Simulation summary

When orthorhombic CaYIr2Ga [Imm2, No. 44] (shear strain of +3% between the [001] and [100] directions) is calculated with HISS, the calculated band gap is 0.0 eV. We ran WC on tetragonal AgGaGeSe4 [I-4, No. 82] and found that its calculated band gap is 0.9 eV. Experimentally, AgGaGeSe4 (tetragonal) has a band gap of 2.27 eV. We ran HSE06 hybrid DFT on monoclinic yttrium orthovanadate [P2/c, No. 13] (cell parameters taken from InVO4) and found that its calculated band gap is 3.6 eV. In the lab, unstrained YVO4 (I41/amd) shows an optical gap of 4.0 eV (approximate absorption edge). When monoclinic GaAl3As2PSb [Pm, No. 6] (under biaxial strain of +0.5% in the (001) plane) is calculated with HSE06 hybrid DFT, the calculated band gap is 0.9 eV. When rhombohedral AlGa3Sb3P [R3m, No. 160] is calculated with HSE06 hybrid DFT, the calculated band gap is 0.7 eV. When orthorhombic Sc2Ga3N5 [Imm2, No. 44] (cell parameters taken from Sc2Al3N5) is calculated with HSE06 hybrid DFT, the calculated band gap is 3.6 eV. We ran HSE06 hybrid DFT on tetragonal Sr2CaGaN3 [P4/mmm, No. 123] and found that its calculated band gap is 0.4 eV. We ran CAM-B3LYP on ferroelectric orthorhombic hafnium oxide (+0.5% strain applied along the [100] axis) and found that its calculated band gap is 9.3 eV. Experimentally, unstrained HfO2 (phase not stated) has a band gap of 5.5 eV (bulk). We ran DD-RSH-CAM on tetragonal Ca4CdTe5 [I4/mmm, No. 139] and found that its calculated band gap is 1.5 eV. When trigonal lithium aluminum selenide [P-3m1, No. 164] (cell parameters taken from LiAlS2) is calculated with HSE06 hybrid DFT, the calculated band gap is 2.5 eV. Experimentally, unstrained LiAlSe2 (Pna21) has a band gap of 3.6 eV (powder, optical band gap). We ran HSE06 hybrid DFT on MoCu2Ag [P4/mmm] (on the lattice of MoPt2Ag) and found that its calculated band gap is 0.0 eV. When AlB2-type CrB2 [P6/mmm] (+0.75% shear strain between [1-100] and [11-20]) is calculated with HSE06 hybrid DFT, the calculated band gap is 0.0 eV. As measured, unstrained CrB2 (P6/mmm) has a band gap of 0 eV (a metal, no gap). We ran HSE06 hybrid DFT on tetragonal AgBiOSe [P4/nmm, No. 129] (under biaxial strain of +1.5% in the (110) plane) and found that its calculated band gap is 1.1 eV. Measurements on unstrained AgBiOSe (P4/nmm) find a band gap of 0.96 eV (powder, optical characterization). We ran rVV10 on ZrPtS2Se2 [Pm] and found that its calculated band gap is 0.4 eV. We ran HSE06 hybrid DFT on orthorhombic Ca2PdNiZn [Imm2, No. 44] and found that its calculated band gap is 0.0 eV. We ran evGW0@PBEsol on rhombohedral potassium bismuth sulfide [R3m, No. 160] (under 3 GPa) and found that its calculated band gap is 2.2 eV. Experiment gives KBiS2 (R-3m) at ambient pressure a band gap of 1.55 eV (powder, diffuse reflectance). We ran LAK on hexagonal AuAl [P63/mmc, No. 194] and found that its calculated band gap is 0.0 eV. Measurements on AuAl (phase not stated) find a band gap of 0 eV (metallic, no gap). We ran optB88-vdW on wolframite InTaO4 [P2/c] and found that its calculated band gap is 3.7 eV. When Cu2ZnSiSSe3 [Cm] (+1.6% biaxial strain in the (001) plane, other dimensions held) is calculated with HSE06 hybrid DFT, the calculated band gap is 1.6 eV. When Ti2NiB2 [P4/mbm] (on the lattice of Ti2RuB2) is calculated with r2SCAN meta-GGA, the calculated band gap is 0.0 eV. We ran HSE06 hybrid DFT on trigonal Nb2W2CN3 [P3m1, No. 156] and found that its calculated band gap is 0.0 eV. When rhombohedral RbYO2 [R-3m, No. 166] is calculated with HSE06@PBE, the calculated band gap is 5.3 eV. We ran HSE06 hybrid DFT on cubic Rb2HfBr6 [Fm-3m, No. 225] and found that its calculated band gap is 4.4 eV. We ran DD-r2SCANH on trigonal zinc iodide [P-3m1, No. 164] (cell parameters taken from ZnAt2) and found that its calculated band gap is 3.8 eV. In experiments on unstrained ZnI2 (I41/acd), the band gap is 4.75 eV. We ran HISS on Hf3S2Se3Te [Cm] and found that its calculated band gap is 0.8 eV. When orthorhombic Si4GeSn3 [Pmm2, No. 25] (+1.6% biaxial (010) strain at constant perpendicular cell length) is calculated with vdW-DF3-opt1, the calculated band gap is 0.0 eV. When rhombohedral Mo2Si3C5 [R3m, No. 160] is calculated with HISS, the calculated band gap is 0.0 eV. We ran HSE06 hybrid DFT on orthorhombic Ca2MgPAs [Cmc21, No. 36] (under biaxial strain of +2.4% in the (010) plane) and found that its calculated band gap is 1.9 eV. We ran DFT-LDA on trigonal SrHgAsH [P3m1, No. 156] and found that its calculated band gap is 0.6 eV. We ran HSE06 hybrid DFT on monoclinic Zn4SSe3 [Cm, No. 8] and found that its calculated band gap is 2.6 eV. We ran PBE0 on monoclinic Sr2ZrTiO6 [Pm, No. 6] and found that its calculated band gap is 6.1 eV. When tetragonal Cs2CaBr2I2 [I4/mmm, No. 139] is calculated with DFT-LDA, the calculated band gap is 3.8 eV.